Computed values

Formula & Space group & System & Method & Remark & Result & measured \\
\hline
BaCaZnSe3 & Cmcm & - & HSE06 hybrid DFT & - & calculated widest gap near the Fermi level 2.775 eV; calculated gap between filled and empty levels 2.775 eV & - \\
rhombohedral KInCl3 & R3 & - & DD-RSH-CAM & - & calculated widest gap near the Fermi level 4.548 eV; calculated gap between filled and empty levels 4.548 eV & - \\
tetragonal BaTiN2 & P4/nmm & neutral Ti vacancy, 32-atom cell & DD-RSH-CAM & doubtful: the moment doesn't fit the electron count, so bands are partly filled on this k-mesh & calculated widest gap near the Fermi level 1.633 eV; calculated gap between filled and empty levels 0.000 eV; net spin moment of the cell 2.5 μB; largest spin moment on one atom 0.868 μB & - \\
orthorhombic ScZnGaO4 & Imma & Mg-on-Ga substitution, 1 in 4 & HSE06 hybrid DFT & - & calculated widest gap near the Fermi level 4.584 eV; calculated gap between filled and empty levels 0.000 eV & - \\
tetragonal CuBS2 & I-42d & - & HSE06 hybrid DFT & - & calculated widest gap near the Fermi level 2.762 eV; calculated gap between filled and empty levels 2.762 eV & band gap = 3.61 eV (powder, UV-Vis diffuse reflectance) \\
Ge2As2Te5 & P-3m1 & Sb substituting for Ge, 1 in 8 & HSE06 hybrid DFT & - & calculated widest gap near the Fermi level 0.466 eV; calculated gap between filled and empty levels 0.000 eV & - \\
In2SeS & - & sheet & r²SCAN+D3(BJ)-ATM & - & calculated widest gap near the Fermi level 2.131 eV; calculated gap between filled and empty levels 2.131 eV & - \\
tetragonal Fr2AsCl5 & I4mm & neutral Cl vacancy (site 2 of 2), 32-atom cell & HSE06 hybrid DFT & doubtful & calculated widest gap near the Fermi level 2.114 eV & - \\
akimotoite (magnesium metasilicate) & - & Pd-on-Si substitution, 1 in 14 & SCAN+rVV10 & - & calculated widest gap near the Fermi level 3.346 eV; calculated gap between filled and empty levels 3.346 eV & undoped MgSiO3 (enstatite, Pbca): band gap = 8.8 eV (300 K, normal-incidence specular reflectance) \\
rhombohedral MgZn2WO6 & R3 & neutral H interstitial, 40-atom cell & optB88-vdW & doubtful: a missing or small moment may come from starting with too little spin, or none & calculated widest gap near the Fermi level 2.678 eV; calculated gap between filled and empty levels 0.000 eV & - \\
tetragonal YVO4 (yttrium orthovanadate) & I41/amd & - & BEEF-vdW & - & calculated widest gap near the Fermi level 2.949 eV; calculated gap between filled and empty levels 2.949 eV & band gap = 3.5 eV (host of activated phosphor) \\
BiSAt & P21/m & - & DD-PBE0 & - & calculated widest gap near the Fermi level 1.887 eV; calculated gap between filled and empty levels 1.887 eV & - \\